Within revPBE, 2H-SnS2 (P-3m1) (remark: it relaxed far from the starting structure) is found to have a static dielectric constant κ of 9.9. In the lab, it shows a static permittivity of 17.8 (in the basal plane).

Within PBE+D3, alpha-VNaO3 is found to have a volume per atom of 13.9 Å3/atom. As measured, VNaO3 (Cc) has a volume of 13.74 Å³/atom (diffraction).

Within r²SCAN+rVV10, Fe2YbO4 (R-3m, #166) is found to have a net spin moment of 0.12 Bohr magnetons per atom.

Within r²SCANh, half-Heusler FeNbSb is found to have a Debye temperature of 421 K. Experiment gives FeNbSb (F-43m) a Debye temperature of 375 K (polycrystal, calorimetric, C/T vs T² fit below 11 K).

zero-dimensional perovskite PbCs4Br6 was studied in B3LYP (remark: the highest of several in any direction), where its zone-center LO phonon frequency equals 117 cm-1.

Within vdW-DF-cx, titanite-type CaSi2O5 (C2/c, #15) is found to have a volume per atom of 10.1 Å3/atom. Experimentally, it has a volume of 10.00 Å³/atom (diffraction).

orthorhombic SiSe2 (structure from r2SCAN with the rVV10 vdW correction) was studied in r²SCAN0, where its calculated VBM–CBM gap equals 3.54 eV. As measured, SiSe2 (phase not stated) has a band gap of 2.4 eV.

NiTi austenite was studied in RPBE, where its compression modulus equals 149 GPa. When it is measured, the bulk modulus is 140 GPa (B2).

Mn2BaSb2 (I4/mmm, #139) was studied in AM05, where its longitudinal sound speed c_l equals 3.34 km/s, its v_T equals 1.85 km/s and its Debye temperature equals 208 K. As measured, Mn2BaSb2 (I4/mmm) has a Debye temperature of 202 K (tetragonal ThCr2Si2-type, calorimetric, heat capacity).

Within vdW-DF-cx, La5Ge3 (P6_3/mcm, #193) is found to have a lattice parameter along the a axis of 8.933 angstrom and a c of 6.756 angstrom. When La5Ge3 (P63/mcm) is measured, a = 8.946, c = 6.893 Å (polycrystal, powder X-ray diffraction).

Within HSE06+D3, grossite (Al4CaO7) is found to have a calculated smallest direct band-gap energy E_g,dir of 5.97 eV.

BiO(IO3) (Pca21) was studied in LAK, where its ΔH_f equals -0.86 eV atom⁻¹.

Within vdW-DF-cx, SnMn3 (P6_3/mmc, #194) is found to have a m_spin(Mn) of 2.38 μB. Experiment gives SnMn3 (P63/mmc) an ordered moment of 3 μB (hexagonal, AB-stacked breathing kagome, for Mn, neutron diffraction).

kagome Sn2Fe3 was studied in optB86b-vdW, where its net spin moment equals 1.22 Bohr magnetons per atom. When it is measured, the net moment is 1.26 μB/atom (roughly, at 5 K, by magnetometry, on a single crystal).

Within DFT (LDA), kyawthuite (BiSbO4) (remark: the highest polar mode's) is found to have a Γ-point TO mode frequency of 688 cm-1.

rocksalt VN (Fm-3m, #225) was studied in HSE06+D3, where its m_spin(V) equals 1.30 μB.

Within HISS, spinel In2CdO4 (Fd-3m, #227) (structure relaxed at the r²SCAN level) is found to have a calculated smallest direct band-gap energy E_g,dir of 3.54 eV.

Within rVV10, A-La2O3 is found to have a lattice parameter along the a axis of 3.961 angstrom and a c of 6.199 angstrom. As measured, it has a = 3.94 Å (hP5).

Within AFQMC, α-BeCl2 (Ibam, #72) (structure from r2SCAN with the rVV10 vdW correction) is found to have an E_coh of 3.77 eV atom⁻¹. Experimentally, BeCl2 (phase not stated) has a cohesive energy of 1058.1 kJ/mol (298 K, standard enthalpy of atomisation).

Within DFT (LDA), D024 Pd3Hf is found to have a ΔH_f of -0.92 eV atom⁻¹. When it is measured, the formation enthalpy is -354 kJ/mol, or -0.917 eV per atom.

FeLa4Sb2Se10 (Pbcm, #57) was studied in HSEsol, where its calculated smallest direct band-gap energy E_g,dir equals 1.66 eV.

Within r²SCAN+rVV10, fangite (Tl3AsS4) is found to have a lattice parameter along the a axis of 8.889 angstrom, a lattice parameter b of 10.781 angstrom and a c of 9.083 angstrom. When it is measured, a = 8.894, b = 10.855, c = 9.079 Å (diffraction, on the paper's own axes).

Within PBE0, NbCuK2S4 (Fddd, #70) (structure from r2SCAN with the rVV10 vdW correction) is found to have a calculated smallest direct band-gap energy E_g,dir of 3.93 eV.

BaFeF4 (Cmc21) was studied in BLYP, where its volume per atom equals 16.4 Å3/atom. Measurements on it find a volume of 15.33 Å³/atom (diffraction).

orthorhombic PdSe2 (Pbca) was studied in B3LYP (remark: it relaxed far from the starting structure), where its lattice parameter along the a axis equals 5.800 angstrom, its lattice parameter b equals 5.954 angstrom and its c equals 14.144 angstrom. Measurements on it find a = 5.72, b = 5.8, c = 7.67 Å (diffraction, on the paper's own axes).

Within r²SCAN0, Ru2CeSi2 (I4/mmm, #139) is found to have a volume per atom of 17.3 Å3/atom. Experiment gives it a volume of 17.15 Å³/atom (diffraction).

CuTlSe2 (I-42d, #122) was studied in MS2, where its lattice parameter along the a axis equals 5.869 angstrom and its c equals 11.798 angstrom. Experimentally, it has a = 5.844, c = 11.65 Å (chalcopyrite, 298 K, low-temperature form).

Within vdW-DF2, yellow InCl is found to have a volume per atom of 34.8 Å3/atom. Experimentally, InCl (P213) has a volume of 29.56 Å³/atom (diffraction).

Cd4As2Br3 (Pa-3) was studied in DFT-r2SCAN, where its E_coh equals 2.20 eV atom⁻¹.

Er2CdS4 (Fd-3m) (on the r2SCAN structure) was studied in r²SCAN with independent particles and HSE06's gap, where absorption reaches 1 per μm (remark: 4f levels left out), where its calculated optical gap equals 2.40 eV. When it is measured, the optical gap is 1.8 eV (spinel, approximate, optical absorption).

KI (Fm-3m) (on the r2SCAN+rVV10 structure) was studied in G0W0 from r²SCAN, where its calculated smallest direct band-gap energy E_g,dir equals 6.64 eV. In experiments on it, the band gap is 6.2 eV (B1 (NaCl-type)).

Within OFR2, orthorhombic ZnSb (Pbca) is found to have a compression modulus of 58 GPa. Experiment gives ZnSb (Pbca) a bulk modulus of 54.75 GPa (single crystal, 300 K, Hill average of ultrasonic elastic constants).